Simulation summary

compound	space group	experiment	functional	volume [Å³ per atom]
Sr6Sb3O	#36	-	r2SCAN+rVV10	38
Al3W2Ge	#1	-	r2SCAN	15
ZnAlON	Pmc21	-	r2SCAN	11
CdPo	#216	volume 37.01 Å³/atom (diffraction)	r2SCAN	38
1T-VCl2	-	-	r2SCAN+rVV10	21
Pr5Bi4Te	I4/m	-	rev-vdW-DF2	34
GaAg6Mg3	#11	-	r2SCAN	18
Ba2NiUO6	Fm-3m	-	r2SCAN+U	15
CaSnSiO5	C2/c	volume 12.17 Å³/atom (diffraction)	r2SCAN	12
ScGeTe4	#2	-	r2SCAN+D4	35
PrCaSi3	#63	-	r2SCAN	22
La4B2N5	#12	-	optB86b-vdW	15